Simulation summary

compound	symmetry	expt.	functional	bulk modulus [GPa]
AlTaZr4	Amm2	-	DFT (PBEsol)	116
wolframite indium tantalate	-	bulk modulus 179 GPa (powder, X-ray diffraction under pressure)	r2SCAN meta-GGA	190
Ti2SiC	R3m	-	DFT (PBEsol)	174
Cu2LaSi	R-3m	-	DFT (PBEsol)	97